DFT results

beta-copper(I) chloride, +1.5% (0001) biaxial strain | DFT (LDA) | energy relative to the unstrained cell 1.897 meV/atom | mean in-plane stress, positive in tension 1.098 GPa
CoFe<sub>5</sub>Te<sub>6</sub> (P-3m1, no. 164) | DFT (r2SCAN) | density of states within about 0.4 eV of the Fermi level 0.869 states/eV per atom | spin polarisation near the Fermi level -48.18 % | largest spin moment on one atom 2.588 μB
NbOTe, freestanding sheet | PW91 (remark: doubtful) | work function 4.5 eV
BiGaPSb (Pmm2, no. 25) | DFT-PBEsol | volume 27 Å³ per atom
MnPS<sub>3</sub> (manganese phosphorus trisulfide), freestanding sheet, isotropic in-plane strain of +1.5% | DFT-PBE | electron affinity 5.2 eV
cubic perovskite calcium hafnate (Pm-3m, no. 221), pressure: 8 GPa | GW (G₀W₀@LDA) | calculated band gap 5.5 eV
NaCl-type tin antimonide | r2SCAN+D3(BJ) | volume 28 Å³ per atom; vs experimental value: volume = 28.79 Å³/atom (diffraction)
ordered Ga<sub>0.5</sub>Al<sub>0.5</sub>N (R3m, no. 160), uniaxially strained by +0.75% along [11-20] | PBE0@PBE | calculated band gap 4.6 eV